When Cu2Sb-type MnAlGe (space group No. 129) is calculated with optB88-vdW+SOC, the electronic density of states near the Fermi level (within about 0.4 eV) is 0.527 states/eV per atom, the maximum site-projected spin moment is 2.062 μB and the largest single-atom μ_orb (magnitude) is 0.023 μB. Experimentally, MnAlGe (P4/nmm) has an ordered moment of 1.4 μB (powder, for Mn, neutron diffraction).

When MgFe3C (space group No. 221) is calculated with MS1 (remark: doubtful: the run may have ended in a false, metastable or unconverged electronic or spin state), the electronic density of states near the Fermi level (within about 0.4 eV) is 0.418 states/eV per atom, the spin polarisation of the electronic states near the Fermi level is 27.63 % and the maximum site-projected spin moment is 0.867 μB.

We ran r²SCAN on a neutral Hf vacancy in Ti2HfNb2C5 (space group R3m) (40-atom cell) and found that its electronic density of states near the Fermi level (within about 0.4 eV) is 0.263 states/eV per atom.

We ran rVV10 on ZrNbSe2Te2 (space group No. 12) and found that its electronic density of states near the Fermi level (within about 0.4 eV) is 0.455 states/eV per atom.

When Mg5Au3 (space group No. 193) is calculated with LAK (remark: doubtful), the electronic density of states near the Fermi level (within about 0.4 eV) is 0.307 states/eV per atom.

When a neutral Vac_Sb center in HfSbTe (space group No. 12) (30-atom host supercell) is calculated with HSE, the electronic density of states near the Fermi level (within about 0.4 eV) is 0.233 states/eV per atom.

When a Ni_Pd center in Y2RhPd (space group No. 123) (substitution level 1/8) is calculated with r²SCAN+rVV10, the electronic density of states near the Fermi level (within about 0.4 eV) is 0.532 states/eV per atom.

When a neutral Vac_Si center (next to 2 Co, 4 Hf and 3 Zr) in Hf2ZrCo2Si3 (space group No. 63) (48-atom host supercell) is calculated with GGA-PBEsol, the electronic density of states near the Fermi level (within about 0.4 eV) is 0.757 states/eV per atom.

When a Te_B center in Pt2B (space group No. 194) (substitution level 1/8) is calculated with optB86b-vdW, the electronic density of states near the Fermi level (within about 0.4 eV) is 0.470 states/eV per atom.

When a neutral Vac_Co center in Co3AuN (space group No. 221) (35-atom host supercell) is calculated with GGA-PBEsol, the electronic density of states near the Fermi level (within about 0.4 eV) is 1.065 states/eV per atom, the spin polarisation of the electronic states near the Fermi level is -62.90 %, the total spin moment m_s of the cell is 27.87 μB and the maximum site-projected spin moment is 1.383 μB.

We ran HSE on a neutral C_i center in Sr2MgIr4Ge3 (space group No. 115) (30-atom host supercell) and found that its electronic density of states near the Fermi level (within about 0.4 eV) is 0.307 states/eV per atom.

We ran r²SCAN on a Fe_Al center in ordered ZrIn0.5Al0.5 (space group No. 139) (substitution level 1/8) and found that its electronic density of states near the Fermi level (within about 0.4 eV) is 0.680 states/eV per atom, its spin polarisation of the electronic states near the Fermi level is -2.41 % and its maximum site-projected spin moment is 2.991 μB.

When a Sn_Se center (site 4 of 4) in NbSe2 (space group No. 187) (substitution level 1/24) is calculated with DFT-LDA, the electronic density of states near the Fermi level (within about 0.4 eV) is 0.726 states/eV per atom.

We ran mBEEF on a neutral Vac_Y center in BaYPt2P2 (space group No. 164) (24-atom host supercell) and found that its electronic density of states near the Fermi level (within about 0.4 eV) is 0.511 states/eV per atom.

We ran GGA-PBEsol on Sr substituting for La (6-fold site) in La3Pt9AlB2 (space group P-3m1) (1 in 6) and found that its electronic density of states near the Fermi level (within about 0.4 eV) is 0.229 states/eV per atom.

When a neutral Sr_i center in Sr2Ga2Ge (space group No. 12) (30-atom host supercell) is calculated with HSE, the electronic density of states near the Fermi level (within about 0.4 eV) is 0.283 states/eV per atom.